Calculations on MnAu<sub>2</sub> (C2/m) (on the lattice of MnPd2) with optPBE-vdW yield a N(E) within ~0.2 eV of E<sub>F</sub> of 0.513 states/eV per atom and a maximum local spin moment of 3.674 μ_B. Experiment gives unstrained MnAu2 (I4/mmm) an ordered moment of 3.6 μB (powder, for Mn, 0 K, neutron diffraction). Calculations on Sn<sub>6</sub>Si<sub>3</sub>C (I-4m2) with SG4 (remark: doubtful) yield a N(E) within ~0.2 eV of E<sub>F</sub> of 0.199 states/eV per atom. Calculations on TaGe (Cmmm) with DFT-HSE06 yield a N(E) within ~0.4 eV of E<sub>F</sub> of 0.638 states/eV per atom. Calculations on RuMo<sub>4</sub>Ni (P3m1) (at 2.5 GPa) with DFT-r2SCAN yield a volume per atom of 14.5 A^3/atom. With DFT-r2SCAN, we obtain for Sr<sub>3</sub>Al<sub>2</sub>In<sub>4</sub> (C2/m) a bulk modulus B<sub>0</sub> of 39 GPa. Calculations on Ca<sub>3</sub>AlN<sub>3</sub> (Cmcm) with DFT-PBEsol yield a volume per atom of 15.5 A^3/atom. Calculations on Al<sub>3</sub>CoNi (P3m1) with MS0 yield a N(E) within ~0.2 eV of E<sub>F</sub> of 0.575 states/eV per atom. With DFT-r2SCAN, we obtain for Ti8Cr (I4/mmm) a volume per atom of 16.5 A^3/atom.